MnCuCoAl (F-43m); SevenNet-0 (machine-learned potential); softest optical mode frequency at q = 0 (negative if unstable): 139.9 cm^-1
bismuth selenoiodide (P2_1/m), +0.5% (100) biaxial strain; r2SCAN+D3(BJ) (remark: doubtful); directionally averaged hole effective mass (harmonic mean): 2.800 m_e
W3Sn (Pm-3n); DFT-r2SCAN; volume per atom: 16.7 Å3/atom
Sc6O (P-31m), -3.6% biaxial strain in the (0001) plane, other dimensions held; DFT-r2SCAN; N(E) within ~0.2 eV of EF: 1.399 states/eV per atom; E_strain: 33.87 meV per atom; half-trace of the in-plane stress tensor (compression negative): -7.570 GPa
LaGa2 (P6/mmm), uniaxial [1-100] strain of +2%, laterally clamped; HISS (remark: without LO-TO splitting); maximum zone-center phonon frequency (no LO-TO splitting): 250 cm^-1
RbCdCl2Br (P4/mmm), fixed CsCdCl2Br cell; PET-OMAD-S+D3(BJ) (machine-learned potential); bulk modulus B: 33 GPa
ZnRhSi2 (P4/nmm); DFT (LDA); N(E) within ~0.2 eV of EF: 0.294 states/eV per atom
CsRb2MnO4 (I-4), fixed CsRb2ReO4 cell; DFT-HSE06; mean distance to the closest neighbouring atom: 2.163 Å; avg. NN distance at the Mn site (4 neighbors): 1.688 Å
RuIr3 (Pm-3m); vdW-DF (remark: doubtful); average vF: 6.105 10⁵ m/s
GeH3Cl (Cmc21), at 3 GPa; MGGAC; CBM effective mass: 0.56 m_e
C10H14O4Pt (P-1), under an applied pressure of 6 GPa; mBJ (remark: doubtful); directionally averaged hole effective mass (harmonic mean): 1.681 m_e
strontium zirconate (R-3c); DFT-PBEsol; volume per atom: 13.8 Å3/atom [measured: SrZrO3 (Pnma): volume = 13.79 Å³/atom (diffraction)]